Computed values

GeAs$_{2}$S$_{2}$Te$_{2}$ in I-4m2, no. 119 / DFT (PBEsol) / DOS within ~0.2 eV of E$_{F}$: 0.272 states/eV per atom
BaSrRu2O6 in P4/mmm / MACE-MPA-0 (machine-learned potential) / single-crystal elastic constant C44: 67.39 GPa / Poisson's ratio (Voigt–Reuss–Hill average): 0.340 / isotropic aggregate V$_{P}$: 6.034 km s⁻¹ / transverse elastic wave velocity in the polycrystal: 2.970 km s⁻¹ / elastic Debye temperature θ$_{D}$: 422.2 K
Al2LuO6Y in #155, ε_biax = +0.5% in the (10-10) plane / PET-MAD-S 1.6 (machine-learned potential) (remark: doubtful: the cells may differ in a second way, such as a distortion that only some of them made, so their differences needn't come from the stated change) / elastic strain energy: -1.093 meV per atom / average of the two in-plane principal stresses (tension taken as positive): 0.631 GPa
Mo2WN3 in P-6m2 / PET-OMat-S (machine-learned potential) / frequency of the lowest Γ-point optical mode (negative values denote imaginary frequencies): 77.17 1/cm
tetragonal WO$_{3}$ in P4/ncc, no. 130 / DFT (PBE) (remark: doubtful) / harmonic mean of the directional hole effective masses: 2.326 m0
rock-salt NaCl in Fm-3m / DFT (PBE) / calculated band gap E$_{g}$: 5.02 eV; vs experimental value: band gap = 8.97 eV
ZnNiCd2F8 in Immm / DFT (PBE) (remark: doubtful: it includes the strain energy of another functional's geometry) / E$_{f}$: -2.05 eV atom⁻¹
Ba$_{2}$Ag$_{2}$CSe in P-6m2, no. 187, 1.5 GPa / TPSS (remark: doubtful) / DOS within ~0.2 eV of E$_{F}$: 0.086 states/eV per atom
Mn2InB2 in Cmmm / PET-OMat-S (machine-learned potential) / G$_{VRH}$: 64.08 GPa / VRH Young's modulus: 168.8 GPa
CdNi3O4 in Pm-3m, +1% uniaxial strain along [111] / DFT (PBEsol) / average volume per atom: 9.9 Å^3/atom
ordered CdS$_{0.75}$Se$_{0.25}$ in Cm, no. 8, -1.5% (001) biaxial strain / HSE06@PBE / calculated direct band gap: 1.703 eV
HfNI, isolated sheet, in-plane strain: +2%, biaxial / PET-OMat-S+D3(BJ) (machine-learned potential) (remark: without LO-TO splitting) / top zone-centre optical mode: 667 1/cm
Nb$_{2}$Mo$_{2}$SSe$_{7}$ in P3m1, no. 156 / optB88-vdW / DOS within ~0.4 eV of E$_{F}$: 0.385 states/eV per atom
LaAu$_{2}$ in P6/mmm, no. 191 / CHGNet 0.3.0 (machine-learned potential) / frequency of the lowest Γ-point optical mode (negative values denote imaginary frequencies): 13.46 1/cm
orthorhombic BaTiO$_{3}$, +2% (100) biaxial strain / DFT (PBEsol) / elastic strain energy: 4.503 meV per atom / average of the two in-plane principal stresses (tension taken as positive): 2.817 GPa
CuY$_{3}$S$_{3}$TeSe in P-6, no. 174 / DFT (PBE) / conduction-band effective mass: 0.99 m0
Pb$_{3}$VN$_{3}$ in Cmcm, no. 63 / DFT (PBEsol) / ρ: 9.358 g cm⁻³ / mean NN distance: 2.092 Å / a: 8.612 Å / b-axis lattice constant: 10.94 Å / lattice constant c: 5.382 Å / avg. NN distance at the Pb site (5 neighbors): 2.747 Å
Al2NP in R3m, -2.25% uniaxial strain along [0001] / DFT (PBE) (remark: without LO-TO splitting) / top zone-centre optical mode: 656 1/cm
PrB$_{6}$ in Pm-3m, no. 221 / MACE-MPA-0 (machine-learned potential) (remark: not the ground state; without LO-TO splitting) / top zone-centre optical mode: 1245 1/cm
MgCd2CoO4 in P3m1 / r2SCAN meta-GGA (remark: not the ground state) / average volume per atom: 14.0 Å^3/atom
ErHfC$_{4}$ in Pmmm, no. 47 / PET-OMat-S (machine-learned potential) (remark: without LO-TO splitting) / top zone-centre optical mode: 943 1/cm
Zr3Si3N8 in R3 / PET-OMat-S (machine-learned potential) / G$_{VRH}$: 73.36 GPa / VRH Young's modulus: 188.7 GPa / single-crystal elastic constant C11: 211.9 GPa / single-crystal elastic constant C12: 86.73 GPa / single-crystal elastic constant C13: 104.5 GPa / single-crystal elastic constant C33: 351.9 GPa
CaFCl in P4/nmm, no. 129, -1.5% (001) biaxial strain / optB88-vdW / average volume per atom: 17.1 Å^3/atom; vs experimental value: unstrained CaFCl (P4/nmm): volume = 17.23 Å³/atom (diffraction)
MgCu2-type CaAl$_{2}$, +1% (001) biaxial strain / PET-OMAD-S (machine-learned potential) / average volume per atom: 21.2 Å^3/atom; vs experimental value: unstrained CaAl2 (Fd-3m): volume = 21.49 Å³/atom (diffraction)